Simulation summary

DFT-PBEsol gives Al4NiCoRu2 (I-4m2, No. 119) an energy of formation of -0.67 eV/atom.
DFT-HSE06 gives Cd2Ni3Pt3 (Pmmm, No. 47) a density of states within about 0.2 eV of the Fermi level of 0.263 states/eV per atom, a spin polarisation near the Fermi level of -17.55 % and a largest spin moment on one atom of 0.968 μB.
AK13 gives Cd5OTe4 (I-4m2, No. 119) (at 2 GPa) a hole mass (harmonic mean over directions) of 0.995 m_e.
DFT-PBEsol predicts that GaMnAg2Se4 (Ama2, No. 40) has an energy of formation of -0.26 eV/atom.
rSCAN gives Mn2WGe (P4/mmm, No. 123) a volume of 12.5 Å³/atom.
DFT-PBEsol gives BiAuPbSe3 (P21/m, No. 11) a density of states within about 0.4 eV of the Fermi level of 0.255 states/eV per atom.
PET-OMAD-S (machine-learned potential) gives Sn2InPd12 (I4/m, No. 87) (remark: without LO-TO splitting) a top optical phonon of 194 cm-1.
rev-vdW-DF2 gives Pt2WS3Se3 (Cm, No. 8) a mean distance from the W site to its 6 nearest neighbours of 2.490 Å.
PET-MAD-S 1.6 (machine-learned potential) predicts that InAl3BP5 (R3m) (remark: without LO-TO splitting) has a top optical phonon of 702 cm-1.
PET-MAD-S 1.6 (machine-learned potential) predicts that silver oxide (R-3m, No. 166) (+3.6% biaxial strain in the (0001) plane, other dimensions held) has an energy relative to the unstrained cell of 20.85 meV/atom and a mean in-plane stress, positive in tension of 5.948 GPa.
DFT-PBEsol predicts that Sn6TeSe (Pmm2, No. 25) (+0.8% biaxial strain in the (010) plane) has a longest distance from Sn to its first shell of neighbours of 3.170 Å and a strain normal to the (010) plane of -0.193 %.
PET-OMat-S (machine-learned potential) gives W3Si5C8 (P3m1, No. 156) a volume of 11.4 Å³/atom.
PET-MAD-S 1.6 (machine-learned potential) predicts that K2ZrPoO6 (Fm-3m) has a volume of 14.1 Å³/atom.
optPBE-vdW predicts that Ag2ScNaCl6 (R3, No. 146) (at 6 GPa) has a calculated band gap of 3.01 eV.
HSE06+D3 predicts that niobium pentafluoride (P4/n, No. 85) (at 4.5 GPa) has a mean electron mass of 2.49 m_e.
In the lab, C4H21NO6 (P21/m) at ambient pressure shows a volume of 8.33 Å³/atom (150 K, diffraction). CHGNet 0.3.0+D3(BJ) (machine-learned potential) gives C4H21NO6 (P21/m, No. 11) (at 1 GPa) a volume of 7.3 Å³/atom.
PET-MAD-S 1.6 (machine-learned potential) gives CdMgSeTe (R3m, No. 160) a lowest optical phonon at the zone centre (negative if imaginary) of 44.12 cm⁻¹.
DFT-PBEsol gives Ga3NiMg2 (R-3m, No. 166) a density of states within about 0.4 eV of the Fermi level of 0.355 states/eV per atom and a highest zone-centre vibration of the computed cell of 285.9 cm⁻¹.
rev-vdW-DF2 predicts that AuHO (P-1, No. 2) has a density of 8.249 g/cm³, a mean distance to the nearest neighbour of 1.577 Å, a lattice constant a of 2.869 Å, a lattice constant b of 3.796 Å, a lattice constant c of 8.642 Å and a mean distance from the Au site to its 3 nearest neighbours of 2.062 Å.
DFT-PBEsol predicts that SnCuHf (P63mc, No. 186) (remark: doubtful: the k-mesh, or the interpolation on it, may be too coarse) has a density of states within about 0.2 eV of the Fermi level of 0.379 states/eV per atom.
BEEF-vdW predicts that Mg2LaSi2 (P-3m1, No. 164) has a calculated band gap of 0.00 eV.
r²SCAN+rVV10 predicts that Sn2S2SeTe (Cm) has a volume of 26.4 Å³/atom.
PBEsol+SOC gives Al3Fe5 (Im-3m, No. 229) (-1% biaxial strain in the (001) plane) a net moment of 0.54 μB/atom.
DFT-r2SCAN gives CuCd5 (Cmmm, No. 65) an energy relative to the P4/mmm structure of 27.48 meV/atom.